Computed values

With PBEsol+D3(BJ), we obtain for an ultrathin sheet of ordered In0.75Ga0.25Se0.75S0.25 (Pm) (2-layer stack) a calculated direct band gap of 1.114 eV.

In the lab, bulk GeP (C2/m) shows a band gap of 0.9 eV. With PBEsol, we obtain for an ultrathin sheet of GeP (C2/m) (2-layer stack) a calculated direct band gap of 0.920 eV.

Calculations on a (100) film of SiO2 (about 8 Å thick) with PBEsol yield a calculated direct band gap of 4.494 eV.

Calculations on a sheet of HfSn2Se6 (C2/m) (2 layers) with PBE0@PBE yield a calculated direct band gap of 2.176 eV.

In experiments on bulk GeS0.5Se0.5 (alloy, Pnma), the smallest direct gap is 1.38 eV (polarised absorption and photoreflectance). Calculations on an ultrathin sheet of ordered GeS0.5Se0.5 (P2_1/m) (1-layer slab) with GLLB-SC yield a calculated direct band gap of 2.274 eV.

Calculations on thortveitite-type Mg2As2O7(110) (5.2-Å-thick slab) with PBE yield a calculated direct band gap of 3.266 eV.

Calculations on the (100) surface of Cs2PdI6 (I4/mmm) (17.7 Å film) with r2SCAN yield a calculated direct band gap of 0.679 eV.

Calculations on KSbO2 (C2/c) with HSE06 yield a calculated direct band gap of 2.852 eV.